Calculated properties

- NbS2Cl2 [C2/m], -3.6% uniaxial strain along [001]: PBE+D3(BJ) volume per atom 21 Å3/atom [lab value: unstrained NbS2Cl2 (C2/m): volume = 21.90 Å³/atom (diffraction)]
- CoNi3B2 (cobalt nickel boride) [Fmm2, no. 42]: DFT (PBE) volume per atom 9 Å3/atom
- tetragonal SrZrO3 [I4/mcm], +0.8% uniaxial strain along [001]: MACE-MPA-0 (machine-learned potential) strain energy per atom 0.795 meV per atom, uniaxial tensile stress (negative in compression) 2.184 GPa
- SiO2 [P6_322, no. 182], at p = 6 GPa: non-SCC DFTB (tight binding) (remark: without LO-TO splitting) highest optical phonon frequency at Γ 1302 1/cm [lab value: SiO2 (P42/mnm) at ambient pressure: highest zone-centre phonon = 966.2 cm⁻¹ (Raman)]
- PbGa2O4 (lead gallium oxide) [Cc, no. 9]: DFT (PBE) volume per atom 16 Å3/atom [lab value: PbGa2O4 (P1): volume = 15.07 Å³/atom (diffraction)]
- WN (tungsten nitride) [P6_3/mmc, no. 194]: DFT (PBEsol) DOS within ~0.2 eV of EF 0.307 states/eV per atom, Hill-averaged shear modulus GH 241.2 GPa, VRH Young's modulus 604.7 GPa, elastic stiffness coefficient c11 706.0 GPa, elastic stiffness coefficient c12 258.9 GPa, elastic stiffness coefficient c13 233.1 GPa [lab value: WN (phase not stated): Young's modulus = 390 GPa (single crystal)]
- NbTi3O8 (niobium titanium oxide) [C2/m, no. 12], (001) in-plane biaxial strain of -0.75%: DFT (PBE) (remark: doubtful) DOS within ~0.4 eV of EF 0.354 states/eV per atom, spin polarization around the Fermi energy 18.24 %
- ordered In0.75Ga0.25P [P-43m, no. 215], (001) in-plane biaxial strain of -2%: DFT (PBEsol) calculated electronic band gap 0.8 eV [lab value: In0.75Ga0.25P (P63mc): band gap = 1.6 eV (nanostructure, 10 K, photoluminescence assigned to band-to-band emission)]
- Fe-Pt-Pd-Ni compound FePtPdNi [Pmmm, no. 47], (010) in-plane biaxial strain of -3.6%: BLYP calculated electronic band gap 0.0 eV
- Ta3SbO10 [Pm, no. 6], -0.8% [100] uniaxial strain: DFT (PBEsol) maximum distance from O to its first-shell neighbors 2.040 Å
- Nb-W compound NbW5 [Cmmm, no. 65]: PET-MAD-S 1.6 (machine-learned potential) ΔEf 0.0 eV per atom
- Sn2SSe3 [P3m1]: DFT-LDA bulk modulus B 39 GPa
- PbHfSi2O8 [Imm2, no. 44]: SevenNet-0+D3(BJ) (machine-learned potential) (remark: without LO-TO splitting) highest optical phonon frequency at Γ 883 1/cm
- Li2AuGe (lithium gold germanide) [F-43m, no. 216], at p = 3 GPa: r2SCAN meta-GGA calculated electronic band gap 0.0 eV
- AlInGa6Sb8 (aluminum indium gallium antimonide) [F-43m, no. 216], at p = 0.5 GPa: DFT (PBE) volume per atom 31 Å3/atom
- cubic Laves phase LaNi2, (001) in-plane biaxial strain of -3%: PET-OMAD-S (machine-learned potential) volume per atom 15 Å3/atom [lab value: unstrained LaNi2 (Fd-3m): volume = 15.86 Å³/atom (diffraction)]
- tetragonal CaTiO3 [I4/mcm], +2.4% biaxial strain in the (001) plane: r2SCAN meta-GGA volume per atom 12 Å3/atom [lab value: unstrained CaTiO3 (I4/mcm): volume = 11.76 Å³/atom (298 K, diffraction)]
- Tl2SrPbI6 [C2/m], -4.5% biaxial strain in the (001) plane: PET-MAD-S 1.6 (machine-learned potential) volume per atom 41 Å3/atom
- CaHgOS [P6_3mc, no. 186], (0001) in-plane biaxial strain of +0.8%: r2SCAN meta-GGA wavenumber of the lowest-lying optical phonon at the Brillouin zone centre (negative if imaginary) 12.49 1/cm
- InGaPSb [P3m1, no. 156]: MACE-MPA-0 (machine-learned potential) ΔEf -0.1 eV per atom
- InSbS4 [Cmmm, no. 65]: DFT (PBEsol) volume per atom 23 Å3/atom
- layered LiCoO2 [R-3m]: HSEsol calculated electronic band gap 4.1 eV
- Fe4Co [Fmmm]: EAM (force field) volume per atom 12 Å3/atom
- Nb-Co-Mo compound NbCo2Mo [P4mm, no. 99]: DFT (PBEsol) (remark: without LO-TO splitting) highest optical phonon frequency at Γ 244 1/cm
- alpha2-Ti3Ga: DFT (PBEsol) (remark: without LO-TO splitting) highest optical phonon frequency at Γ 287 1/cm
- GaAl5As6 (gallium aluminum arsenide) [P3m1, no. 156]: r2SCAN meta-GGA hole conductivity effective mass (directional harmonic mean) 0.248 mₑ
- cubic Laves phase ZrV2: TPSS volume per atom 16 Å3/atom [lab value: volume = 17.23 Å³/atom (diffraction)]
- HfTaVC3 (hafnium tantalum vanadium carbide) [C2/c, no. 15]: PET-MAD-S 1.6 (machine-learned potential) wavenumber of the lowest-lying optical phonon at the Brillouin zone centre (negative if imaginary) 72.77 1/cm
- Mg2CdIn2SiO8 [Cm, no. 8]: DFT (PBE) volume per atom 12 Å3/atom
- InGaAl2P4 (indium gallium aluminum phosphide) [R3m, no. 160], (0001) in-plane biaxial strain of -3%: DFT (PBE) calculated Eg (direct) 1.356 eV
- ordered W0.5Mo0.5Te2, 2D slab: HSE06 hybrid DFT calculated Eg (direct) 1.538 eV
- LiScTe2 [R3m]: DFT (PBEsol) calculated electronic band gap 1.3 eV